Calculated properties

## tetragonal ClHYb in P4/nmm
r2SCAN meta-GGA results
total (electronic + ionic) dielectric constant: 10.6

## orthorhombic B2Ni3O6 in Pnnm
r2SCAN+U and HSE06 results
total (electronic + ionic) dielectric constant: 7.3

## Pd2Sc2O7 in Fd-3m
r2SCAN meta-GGA results
total (electronic + ionic) dielectric constant: 20.2

## tetragonal Ba2CaCr2O6 in I4/mmm
r2SCAN+U and HSE06 results
total (electronic + ionic) dielectric constant: 17.0

## rhombohedral BrH2Tb in R-3m
r2SCAN and r2SCAN+rVV10 results
total (electronic + ionic) dielectric constant: 9.8

## orthorhombic Al2NiO4 in Imma
r2SCAN+U and HSE06 results
total (electronic + ionic) dielectric constant: 8.5
expt.: Al2NiO4 (alloy, Fd-3m): static permittivity 8.04 (microwave measurement)

## monoclinic NiO6TeZn2 in C2/c
r2SCAN+U and HSE06 results
total (electronic + ionic) dielectric constant: 12.4

## orthorhombic CaH4C4O6 in C222_1
r2SCAN meta-GGA results
total (electronic + ionic) dielectric constant: 5.5

## trigonal As2MgO6 in P-31m
r2SCAN meta-GGA results
total (electronic + ionic) dielectric constant: 9.9

## triclinic Bi4O7 in P-1
r2SCAN meta-GGA results
total (electronic + ionic) dielectric constant: 35.5

## rhombohedral Cr2O12S3 in R-3
r2SCAN+U and HSE06 results
total (electronic + ionic) dielectric constant: 6.1

## triclinic FeMg10O11 in P-1
r2SCAN+U and HSE06 results
total (electronic + ionic) dielectric constant: 10.2

## rhombohedral Ba3O9Sc4 in R-3
r2SCAN meta-GGA results
total (electronic + ionic) dielectric constant: 25.6

## trigonal Al2F9Mo in P-3m1
r2SCAN+U and HSE06 results
total (electronic + ionic) dielectric constant: 4.5

## monoclinic Ca2MoO6Y in P2_1/c
r2SCAN+U and HSE06 results
total (electronic + ionic) dielectric constant: 30.6

## cubic Cu3La3Sb4 in I-43d
r2SCAN meta-GGA results
total (electronic + ionic) dielectric constant: 27.5

## trigonal BaO6TeTi in P-31c
r2SCAN meta-GGA results
total (electronic + ionic) dielectric constant: 12.8

## LiYP4O12 in C2/c
r2SCAN meta-GGA results
total (electronic + ionic) dielectric constant: 6.3

## Ag5SbS4 in Cmc21
r2SCAN meta-GGA results
total (electronic + ionic) dielectric constant: 17.0

## rhabdophane-type NdO4P
r2SCAN meta-GGA results
total (electronic + ionic) dielectric constant: 7.7
expt.: NdO4P (P21/c): static permittivity 10.3 (ceramic, microwave frequency)

## monoclinic CoO6TeZn2 in C2/c
r2SCAN+U and PBEsol+U results
total (electronic + ionic) dielectric constant: 11.0

## Er2O2S in P-3m1
r2SCAN meta-GGA results
total (electronic + ionic) dielectric constant: 12.9

## orthorhombic F2IO2Rb in Pca2_1
r2SCAN meta-GGA results
total (electronic + ionic) dielectric constant: 5.8

## rhombohedral CdIn4P4S in R3m
r2SCAN and r2SCAN+rVV10 results
total (electronic + ionic) dielectric constant: 11.9

## orthorhombic CuKSe3Zr in Cmcm
r2SCAN meta-GGA results
total (electronic + ionic) dielectric constant: 73.4

## Sr2Cu3O4Cl2 in I4/mmm
PBEsol+U results
total (electronic + ionic) dielectric constant: 10.6

## monoclinic FeNbO4 in P2/c
r2SCAN+U and HSE06 results
total (electronic + ionic) dielectric constant: 29.4

## tetragonal Ba2ClInO3 in P4/nmm
r2SCAN meta-GGA results
total (electronic + ionic) dielectric constant: 19.1

## orthorhombic Ag5Cl2PS4 in Amm2
r2SCAN meta-GGA results
total (electronic + ionic) dielectric constant: 12.6

## monoclinic Si in P2_1/m
r2SCAN meta-GGA results
total (electronic + ionic) dielectric constant: 11.9
expt.: Si (Fd-3m): static permittivity 12 (intrinsic)

## monoclinic Nb2O6Sr in P2_1/c
r2SCAN meta-GGA results
total (electronic + ionic) dielectric constant: 32.0
expt.: static permittivity 28 (polycrystal, 92% dense, 295 K, dielectric spectroscopy)

## monoclinic I2NbO in C2
r2SCAN and r2SCAN+rVV10 results
total (electronic + ionic) dielectric constant: 13.7